Calculated properties

Crystal, Space group, System, Method, Remark, Average volume per atom [Å3/atom], experimental value
SnSeTe, "C2/m, no. 12", -, PET-OMat-S (machine-learned potential), doubtful: it relaxed to a cell whose proportions differ from the given one's by over 8%, 32, -
Ca2BiSbO6, "R3, no. 146", -, PBEsol, -, 14, -
SrZn2F6, "C2/m, no. 12", -, r2SCAN, -, 15, -
BaCO3, R3m, -0.5% biaxial strain in the (0001) plane, r2SCAN+rVV10, doubtful: it relaxed to a cell whose proportions differ from the given one's by over 8%, 14, unstrained BaCO3 (Pnma): volume 15.23 Å³/atom (diffraction)
TiTa2Si2, "P4/mbm, no. 127", -, r2SCAN+rVV10, -, 15, -
MgTlInSnS4, I222, -, HSE06, -, 26, -
SrCaZrPbO6, R3, +0.8% uniaxial strain along [1-100], MACE-MPA-0 (machine-learned potential), -, 15, -
Rh2In2Sn, "P-3m1, no. 164", +1.5% biaxial strain in the (0001) plane, r2SCAN, -, 19, -
MgCdHgS3, Cm, -, r2SCAN, -, 25, -
KRbLaYTe4, "P2/m, no. 10", -, r2SCAN, -, 39, -
NbMo2SiC4, P3m1, -, SevenNet-l3i5 (machine-learned potential), doubtful: it relaxed to a cell whose proportions differ from the given one's by over 8%, 12, -
CsCl-type FeSi, -, at 6 GPa, MS2, -, 10, -
HfTaIn4, P4/mmm, -1% biaxial strain in the (001) plane, rev-vdW-DF2, -, 22, -
TiZrSn2P2, P4mm, -, PET-MAD-S 1.6 (machine-learned potential), -, 20, -
CsNbS2, P-6m2, -, PBEsol, -, 22, -
LaPdCuZn, "R3m, no. 160", -2.4% biaxial strain in the (11-20) plane, r2SCAN, -, 20, -